DFT results

Calculations on Co2Mn2Se3Te [P-3m1] with r²SCAN+rVV10 yield a volume of 18.4 Å³ per atom.
With DFT-r2SCAN, we obtain for Br7PdSi [P-1] (remark: the magnetic order is undecided) a magnetic moment of 0.11 μB per atom.
In experiments on GeAs (tetragonal high-pressure phase (distorted NaCl), quenched, I4mm), the density is 6.1 g/cm³ (X-ray density). Calculations on GeAs [Cm] with r²SCAN+D4 yield a density of 5.04 g/cm³, an energy above competing phases of 102 meV/atom and a states at Fermi level of 0.26 per eV per atom.
With r²SCAN+rVV10, we obtain for Cl4CsRb3 [R-3m] a formation energy of -2.29 eV per atom.
With DFT-r2SCAN, we obtain for B4BeW [P6/mmm] a formation energy of -0.03 eV per atom.
With DD-RSH-CAM with spin-orbit coupling, we obtain for K4PRb2Sb [R-3m] a calculated band gap of 1.89 eV.
Experimentally, Bi2Ni3S2 (C2/m) has a band gap of 0 eV (a metal, no gap). With DFT-r2SCAN, we obtain for Bi2Ni3S2 [Pmma] a calculated band gap of 0.00 eV.
Calculations on LiMn2O4 [Fd-3m] with DFT-r2SCAN yield a magnetic moment of 0.71 μB per atom.
With DFT-r2SCAN, we obtain for LaRhIrSnGe [P4/nmm] a shear modulus of 47 GPa and a Young's modulus of 127 GPa.
With r²SCAN+U, with Eu²⁺ and U = 5 eV, we obtain for AlBEuS4 [I222] a band gap with the 4f electrons by r2SCAN+U of 2.58 eV.
With DFT-r2SCAN, we obtain for Co3Ni2Y [P6/mmm] a volume of 13.6 Å³ per atom.
Calculations on CdF4Pd [I4/mcm] with DFT-r2SCAN yield a calculated band gap of 1.41 eV.
Calculations on BaNi2V2O8 [R-3] with r²SCAN+rVV10 yield a calculated band gap of 2.28 eV.
Calculations on Ag2Cu3Ru2Y12 [Imm2] (no spin) with DFT-r2SCAN yield a formation energy of -0.20 eV per atom.
Calculations on Cl6LiTi2 [P-1] (element: Ti) with PBEsol+U+V (U and V by linear response) yield a band gap by PBEsol+U+V of 0.64 eV.
With r²SCAN+rVV10, we obtain for K2Na2O5Te [C2] a volume of 15.7 Å³ per atom.